Simulation summary

* Zr2Ti2Si3Ge (Pm), -1.2% biaxial strain in the (100) plane: PBE longest distance from Si to its first shell of neighbours 2.958 Å, strain normal to the (100) plane 0.968 %
* ZrHfO4 (P4/mmm), on the lattice of ZrTiO4: PBE mean distance to the nearest neighbour 2.156 Å, mean distance from the Hf site to its 8 nearest neighbours 2.155 Å
* In4AlSbAs4 (Cm): r2SCAN density 5.274 g/cm³, mean distance to the nearest neighbour 2.589 Å, lattice constant a 14.30 Å, lattice constant b 4.333 Å, lattice constant c 10.57 Å, β of the conventional cell 119.3 °
* Cu2ZnSnS4 (I-4), +1.5% uniaxial strain along [001]: PBE volume 20.8 Å³ per atom [experiment: unstrained Cu2ZnSnS4 (I-4): volume 20.02 Å³/atom (293 K, diffraction)]
* rock-salt ScN (Fm-3m), -2% biaxial strain in the (001) plane: PBE lowest optical phonon at the zone centre (negative if imaginary) 226.2 cm⁻¹
* Mg3O4Zn (Cmmm): optB88-vdW bulk modulus 152 GPa
* FeNi7 (Cmmm), uniaxially strained by -2.4% along [001]: PET-OMat-S (machine-learned potential) energy relative to the unstrained cell 5.569 meV/atom, uniaxial stress, positive in tension -7.112 GPa
* HfTiSi2 (Pmmm): r2SCAN volume 15.9 Å³ per atom
* PdPt3 (Pm-3m): PBE bulk modulus 231 GPa
* Ru4SiGe (P-6m2): r2SCAN (remark: doubtful: it includes the strain energy of another functional's geometry) formation energy -0.02 eV per atom
* Al2AsIn2Sb3 (Pmm2): PBEsol+D3(BJ) theoretical band gap 0.27 eV
* C4NbSi3 (P3m1): optB88-vdW volume 11.5 Å³ per atom